{"compound": "Bi2 Ca4 O9", "space_group": "P-3c1, #165", "method": "HSE06", "calculated least direct gap [eV]": 3.39, "calculated band gap with spin-orbit coupling [eV]": 3.34, "density [g/cm³]": 5.56, "energy above competing phases [meV/atom]": -34}
{"compound": "Cu2 O16 P4 Zn3", "space_group": "P1, #1", "method": "r2SCAN+U", "calculated least direct gap [eV]": 0.44}
{"compound": "Al2 Ge1 Te1", "space_group": "I-42d, #122", "method": "r2SCAN+rVV10", "calculated least direct gap [eV]": 1.30}
{"compound": "Ba2 Bi1 O6 Y1", "space_group": "C2/m, #12", "method": "HSE06", "calculated least direct gap [eV]": 3.93, "density [g/cm³]": 7.07, "energy above competing phases [meV/atom]": -80}
{"compound": "Ba3Dy4O9", "space_group": "R32", "method": "r2SCAN0", "remark": "4f levels left out", "calculated least direct gap [eV]": 5.75}
{"compound": "Ag1 As1 In2 S2", "space_group": "I-4m2, #119", "method": "HSEsol", "calculated least direct gap [eV]": 0.74, "calculated band gap with spin-orbit coupling [eV]": 0.70, "density [g/cm³]": 5.25, "energy above competing phases [meV/atom]": 28}
{"compound": "Ge1 Mo1 O4", "space_group": "Cmmm, #65", "method": "HSE06", "calculated least direct gap [eV]": 1.57, "calculated band gap with spin-orbit coupling [eV]": 1.44, "density [g/cm³]": 6.35}
{"compound": "Mg1 Se1 Te1 Zn1", "space_group": "R3m, #160", "method": "HSE06", "calculated least direct gap [eV]": 2.54, "calculated band gap with spin-orbit coupling [eV]": 2.25}
{"compound": "Ba1 F1 Na1 Te1", "space_group": "P4/nmm, #129", "method": "HSE06", "calculated least direct gap [eV]": 3.55}
{"compound": "anatase-type ZrO2", "method": "HSE06", "calculated least direct gap [eV]": 5.81, "density [g/cm³]": 4.79, "energy above competing phases [meV/atom]": 19, "measured": "ZrO2 (monoclinic, P21/c): smallest direct gap = 5.3 eV (electron energy loss spectroscopy); ZrO2 (phase not stated): density = 5.9 g/cm³ (ceramic, printed as specific gravity)"}
{"compound": "Ga2SnTe", "space_group": "I-42d", "method": "HSE06+D3", "calculated least direct gap [eV]": 0.88, "density [g/cm³]": 5.58, "energy above competing phases [meV/atom]": 46}
{"compound": "I-Cu2WSe4", "method": "vdW-DF-cx", "calculated least direct gap [eV]": 1.36}
{"compound": "Bi5Fe2O12", "space_group": "P1", "method": "r2SCANh", "calculated least direct gap [eV]": 1.53, "density [g/cm³]": 8.63, "energy above competing phases [meV/atom]": 59}
{"compound": "La2ZrO5", "space_group": "Pnma", "method": "HSE06", "calculated least direct gap [eV]": 5.21, "calculated band gap with spin-orbit coupling [eV]": 5.20}
{"compound": "La3Ga5O12", "space_group": "Ia-3d", "method": "r2SCANh", "calculated least direct gap [eV]": 4.58, "density [g/cm³]": 6.31, "energy above competing phases [meV/atom]": 1}
{"compound": "In1 S3 Si1", "space_group": "P-31m, #162", "method": "HSE06", "calculated least direct gap [eV]": 3.00, "calculated band gap with spin-orbit coupling [eV]": 2.56, "density [g/cm³]": 3.13, "energy above competing phases [meV/atom]": 45}